Computed values

DFT-r2SCAN run on Cd4ZnSeTe4 (I-4m2), In substituting for Cd (next to 4 Te), 1 in 20 finished: lattice parameter a = 4.516 Å, cell length c = 32.15 Å, mean distance between the dopant and its 4 nearest neighbours = 2.890 Å, per-atom volume change ΔV/V0 = 0.819 %
DFT-r2SCAN run on barium indium gold germanide (BaInAuGe2) (I4mm), Sn on the Ge site (Sn_Ge), 1 of 10 replaced finished: lattice parameter a = 4.809 Å, cell length c = 10.83 Å, mean distance between the dopant and its 4 nearest neighbours = 2.853 Å, per-atom volume change ΔV/V0 = 1.527 %
DFT-r2SCAN run on α-tantalum hemicarbide, Au on the Ta site (Au_Ta), 1 of 18 replaced finished: lattice parameter a = 3.112 Å, cell length c = 4.951 Å, mean distance between the dopant and its 3 nearest neighbours = 2.460 Å, per-atom volume change ΔV/V0 = 0.293 %
DFT-HSE06 run on inverse perovskite Sr3GeO (Pnma) finished: lattice parameter a = 7.150 Å, cell length b = 10.11 Å, cell length c = 7.141 Å, D_calc = 4.521 g cm⁻³, ⟨dNN⟩ = 2.688 Å, separation of the closest pair of atoms = 2.559 Å [expt.: a = 7.133, b = 10.097, c = 7.145 Å (diffraction, on the paper's own axes)]
DFT-r2SCAN run on scandium manganese gallium carbide (Sc2MnGaC) (C2/m) finished: lattice parameter a = 6.407 Å, cell length b = 6.403 Å, cell length c = 3.683 Å, D_calc = 4.981 g cm⁻³, ⟨dNN⟩ = 2.226 Å, average distance d_avg from Ga to the 12 nearest atoms = 3.013 Å
DFT-PBEsol run on NbPd2 intermetallic (Immm), Cd on the Pd site (Cd_Pd), 1 of 18 replaced finished: lattice parameter a = 2.807 Å, cell length b = 3.936 Å, cell length c = 8.365 Å, mean distance between the dopant and its 12 nearest neighbours = 2.824 Å, per-atom volume change ΔV/V0 = 1.005 %
DFT-r2SCAN run on Ni2Ge (dinickel germanide) (P6_3/mmc), Mo on the Ge site (Mo_Ge), 25% Mo-doped finished: lattice parameter a = 4.027 Å, cell length c = 5.002 Å, mean distance between the dopant and its 11 nearest neighbours = 2.549 Å, per-atom volume change ΔV/V0 = 1.773 %
DFT-r2SCAN run on La3NiCu3 intermetallic (C2/m) finished: lattice parameter a = 10.75 Å, cell length b = 4.006 Å, cell length c = 15.73 Å, D_calc = 6.946 g cm⁻³, ⟨dNN⟩ = 2.702 Å, β angle of the conventional unit cell = 109.8 deg
DFT-r2SCAN run on La2ScInO6 (P21/c) finished: lattice parameter a = 8.187 Å, cell length b = 5.704 Å, cell length c = 5.869 Å
DFT-r2SCAN run on SrCaZnP2 (Cmc21), Lu substituting for Sr, 1 in 6 finished: lattice parameter a = 4.137 Å, cell length b = 15.95 Å, cell length c = 6.953 Å, mean distance between the dopant and its 5 nearest neighbours = 2.882 Å, per-atom volume change ΔV/V0 = -1.981 %
DFT-r2SCAN run on LaCu6In6 (C2/m), Pb substituting for In (site 2 of 3), 1 in 12 finished: lattice parameter a = 10.76 Å, cell length b = 9.314 Å, cell length c = 5.495 Å, mean distance between the dopant and its 14 nearest neighbours = 3.118 Å, per-atom volume change ΔV/V0 = 1.291 %
DFT-r2SCAN run on cadmium mercury zinc sulfide (Cd3Hg2Zn2S7) (R3m), P on the S site (P_S) (next to 3 Cd and 1 Hg), 14.3% P-doped finished: lattice parameter a = 4.007 Å, cell length c = 71.48 Å, mean distance between the dopant and its 4 nearest neighbours = 2.514 Å, per-atom volume change ΔV/V0 = -0.705 %
rVV10 run on AsP3 (R3m), Se on the As site (Se_As), 1 of 16 replaced finished: lattice parameter a = 3.446 Å, cell length c = 25.95 Å, mean distance between the dopant and its 3 nearest neighbours = 2.411 Å, per-atom volume change ΔV/V0 = 1.081 %
DFT-r2SCAN run on strontium indium aluminum germanide (SrInAlGe2) (P3m1) finished: lattice parameter a = 4.373 Å, cell length c = 7.555 Å
DFT-r2SCAN run on In2Al3Sb5 (I-4m2) finished: lattice parameter a = 4.472 Å, cell length c = 31.62 Å
HSE06+D3 run on InSb3S2Te4 (Pm) (remark: doubtful: the cells may differ in a second way, such as a distortion that only some of them made, so their differences needn't come from the stated change) finished: lattice parameter a = 7.198 Å, cell length b = 4.121 Å, cell length c = 10.44 Å, D_calc = 5.793 g cm⁻³, ⟨dNN⟩ = 2.735 Å, β angle of the conventional unit cell = 102.4 deg
DFT-r2SCAN run on zirconium gold germanide (ZrAuGe2) (P4/mmm) finished: lattice parameter a = 4.339 Å, cell length c = 3.797 Å
DFT-r2SCAN run on strontium aluminum selenide (SrAl2Se4) (Cccm), Hg on the Al site (Hg_Al), 1 of 16 replaced finished: lattice parameter a = 6.283 Å, cell length b = 11.00 Å, cell length c = 11.05 Å, mean distance between the dopant and its 4 nearest neighbours = 2.649 Å, per-atom volume change ΔV/V0 = 0.594 %
DFT-HSE06 run on PbCd2STe2 (P3m1) finished: lattice parameter a = 4.675 Å, cell length c = 11.30 Å
DFT-r2SCAN run on Fe8Co7Ni intermetallic (Fmmm), Ru on the Co site (Ru_Co) (site 1 of 4), 1 of 14 replaced finished: lattice parameter a = 8.069 Å, cell length b = 8.066 Å, cell length c = 11.38 Å, mean distance between the dopant and its 8 nearest neighbours = 2.507 Å, per-atom volume change ΔV/V0 = 1.159 %
DFT-HSE06 run on Mg2C3 (P21/c), Cl substituting for C (2-fold site), 1 in 18 finished: lattice parameter a = 5.314 Å, cell length b = 6.486 Å, cell length c = 3.730 Å, mean distance between the dopant and its 2 nearest neighbours = 1.671 Å, per-atom volume change ΔV/V0 = 2.724 %
DFT-r2SCAN run on YAgOSe (R-3m) finished: lattice parameter a = 3.981 Å, cell length c = 32.60 Å
DFT-PBEsol run on terbium rhodium boride (TbRh3B2) (P6/mmm) finished: lattice parameter a = 5.365 Å, cell length c = 3.088 Å
DFT-HSE06 run on thallium indium iodide (Tl3In2I5) (C2/m) finished: lattice parameter a = 16.60 Å, cell length b = 5.006 Å, cell length c = 12.26 Å, D_calc = 5.532 g cm⁻³, ⟨dNN⟩ = 3.531 Å, β angle of the conventional unit cell = 119.5 deg
DFT-r2SCAN run on AgNO3 (silver nitrate) (P2_12_12) finished: lattice parameter a = 3.885 Å, cell length b = 6.469 Å, cell length c = 5.237 Å
DFT-r2SCAN run on Sc3ZnAl2 intermetallic (P4/mmm) finished: lattice parameter a = 3.310 Å, cell length c = 10.39 Å, D_calc = 3.708 g cm⁻³, ⟨dNN⟩ = 2.900 Å, separation of the closest pair of atoms = 2.867 Å
DFT-r2SCAN run on cubic inverse perovskite Ba3SnN finished: lattice parameter a = 5.535 Å
DFT-r2SCAN run on scandium platinum silicide (ScPt2Si) (Cmcm) finished: lattice parameter a = 3.702 Å, cell length b = 9.859 Å, cell length c = 6.977 Å, D_calc = 12.08 g cm⁻³, ⟨dNN⟩ = 2.520 Å, separation of the closest pair of atoms = 2.435 Å
DFT-r2SCAN run on chromium iron gallium carbide (CrFe2GaC) (P4/mmm) finished: lattice parameter a = 3.795 Å, cell length c = 3.977 Å
DFT-PBEsol run on yttrium ruthenate pyrochlore, Sn on the Y site (Sn_Y), 1 of 8 replaced (remark: doubtful) finished: lattice parameter a = 10.06 Å, mean distance between the dopant and its 8 nearest neighbours = 2.336 Å
DFT-r2SCAN run on Sc4InS2 (P21/m), I substituting for S, 1 in 8 finished: lattice parameter a = 3.720 Å, cell length b = 12.76 Å, cell length c = 6.529 Å, mean distance between the dopant and its 6 nearest neighbours = 2.825 Å, per-atom volume change ΔV/V0 = 3.078 %
DFT-r2SCAN run on ordered Ta0.5Nb0.5P (C2), Ti on the Nb site (Ti_Nb) (site 1 of 2), 11.1% Ti-doped finished: lattice parameter a = 4.706 Å, cell length b = 11.43 Å, cell length c = 7.435 Å, mean distance between the dopant and its 6 nearest neighbours = 2.520 Å, per-atom volume change ΔV/V0 = -0.147 %